Calculated properties

Compound & Symmetry & Method & Mean atomic volume [Å³ per atom] & observed \\
\hline
SrN & C2/m & PBEsol & 20.7 & - \\
NHCl & Cm & r²SCAN+rVV10 & 17.2 & - \\
K2O2 & Cmce & PBE & 19.8 & - \\
TlTiS2 & R3m & r²SCAN+rVV10 & 20.8 & - \\
Sm2CdGe2 & P4/mbm & PBE & 23.8 & - \\
Mg(OH)2 & Pmn2_1 & r²SCAN+rVV10 & 7.6 & Mg(OH)2 (P-3m1): volume 8.15 Å³/atom (diffraction) \\
W4Co3B2 & Cmmm & r2SCAN & 11.8 & - \\
NaCaTiF6 & P-31c & r2SCAN & 14.0 & - \\
MoO2F2 & Fmm2 & r²SCAN+D4 & 12.9 & - \\
YCoRuSi2 & I-4m2 & r2SCAN & 15.5 & - \\
CsCrF4 & Cmcm & r²SCAN+U & 19.0 & CsCrF4 (P-62m): volume 17.28 Å³/atom (293 K, diffraction) \\
HeCs2SiF6 & Fm-3m & r²SCAN0 & 17.5 & - \\